{"compound": "Sn3Si", "space_group": "I-42d", "method": "r²SCAN+rVV10", "density of states within about 0.2 eV of the Fermi energy [states/eV per atom]": 0.478}
{"compound": "In3N2As", "space_group": "I-4m2", "method": "r²SCAN", "density of states within about 0.2 eV of the Fermi energy [states/eV per atom]": 0.145, "modulus of rigidity (Hill average) [GPa]": 32.77, "modulus of elasticity (Hill average) [GPa]": 88.67, "elastic constant C11 [GPa]": 154.7, "elastic constant C12 [GPa]": 70.48, "elastic constant C13 [GPa]": 87.20}
{"compound": "CrPd5P", "space_group": "P4/mmm", "method": "LDA", "density of states within about 0.2 eV of the Fermi energy [states/eV per atom]": 0.757, "spin polarization near the Fermi level [%]": 81.60, "largest atomic spin magnetic moment [μ_B]": 2.817, "magnetocrystalline anisotropy energy (MAE, easy axis positive) [meV per atom]": -0.013, "MAE per unit volume (positive for easy-axis anisotropy) [MJ/m³]": -0.143, "orbital moment of the most magnetic element [μ_B]": 0.008}
{"compound": "CoPd3", "space_group": "I4/mmm", "method": "GGA-PBEsol", "density of states within about 0.2 eV of the Fermi energy [states/eV per atom]": 1.131, "Fermi velocity averaged over the Fermi surface [10⁵ m/s]": 2.946, "spin polarization near the Fermi level [%]": -60.88, "largest atomic spin magnetic moment [μ_B]": 2.053, "magnetocrystalline anisotropy energy (MAE, easy axis positive) [meV per atom]": 0.050, "MAE per unit volume (positive for easy-axis anisotropy) [MJ/m³]": 0.589, "experimental value": "Co0.25Pd0.75 (alloy, Fm-3m): magnetic anisotropy constant 0.07 MJ/m³ (perpendicular film anisotropy Ku = MsHk/2, 50 nm sputtered film on MgO seed, nominal composition, approximate); CoPd3 (alloy, Fm-3m): ordered moment 2 μB (for Co, neutron diffuse scattering)"}
{"compound": "Fe3Sn", "space_group": "Pm-3n", "method": "v2-sregTM", "density of states within about 0.2 eV of the Fermi energy [states/eV per atom]": 0.567, "spin polarization near the Fermi level [%]": -41.20, "largest atomic spin magnetic moment [μ_B]": 2.656, "experimental value": "Fe3Sn (D0_19, P63/mmc): ordered moment 2.27 μB (for Fe, 77 K)"}
{"compound": "Zn2GaAl", "space_group": "Pmma", "method": "MS-PBEl", "density of states within about 0.2 eV of the Fermi energy [states/eV per atom]": 0.288}
{"compound": "cobalt digermanide (CoGe2)", "space_group": "P4_2/mnm", "system": "+1% biaxial strain in the (001) plane", "method": "GGA-PBEsol", "density of states within about 0.2 eV of the Fermi energy [states/eV per atom]": 0.531, "strain energy [meV per atom]": 2.055, "average in-plane stress (tensile positive) [GPa]": 2.007}
{"compound": "Pb2CGe", "space_group": "R3m", "system": "+0.75% uniaxial strain along [0001]", "method": "r²SCAN+rVV10", "density of states within about 0.2 eV of the Fermi energy [states/eV per atom]": 0.233, "Fermi velocity averaged over the Fermi surface [10⁵ m/s]": 5.792}